SG4 gives Pb5SnSe6 (No. 164) (+1% axial strain in the [0001] direction) a volume per atom of 27.9 Å³ per atom.

DFT-r2SCAN gives Ti2TaNbCo4Al4 (Cm) (+1.5% biaxial strain in the (001) plane) a volume per atom of 14.0 Å³ per atom.

DFT-r2SCAN gives Hg3S2Se (No. 186) ((0001) biaxial strain, ε = +1%) a volume per atom of 27.6 Å³ per atom.

PET-OMAD-S (machine-learned potential) predicts that BiTeS (No. 12) ((001) biaxial strain, ε = -2%) has a volume per atom of 28.7 Å³ per atom.

DFT-PBEsol gives CoNiCu3 (No. 44) (under 20 GPa) a volume per atom of 10.0 Å³ per atom.

DFT (LDA) predicts that AgBi (No. 63) has a volume per atom of 23.2 Å³ per atom.

DFT-PBEsol gives Ti8Fe6IrPt (No. 139) ((110) biaxial strain, ε = -3%) a volume per atom of 12.7 Å³ per atom.

DFT-r2SCAN gives Li4Zn3 (No. 166) (initial structure: R-3m) a volume per atom of 14.8 Å³ per atom.

PET-OMat-S (machine-learned potential) gives InAl7As7Sb (No. 8) a volume per atom of 25.0 Å³ per atom.

Experiment gives MnFe2Si (Fm-3m) a volume of 10.92 Å³/atom (diffraction). DFT-PBEsol gives MnFe2Si (No. 123) a volume per atom of 10.6 Å³ per atom.

DFT-HSE06 gives Cu2HgSiSSe3 (No. 8) a volume per atom of 21.9 Å³ per atom.

r2SCAN+rVV10 predicts that LaGeBi2 (No. 123) has a volume per atom of 28.0 Å³ per atom.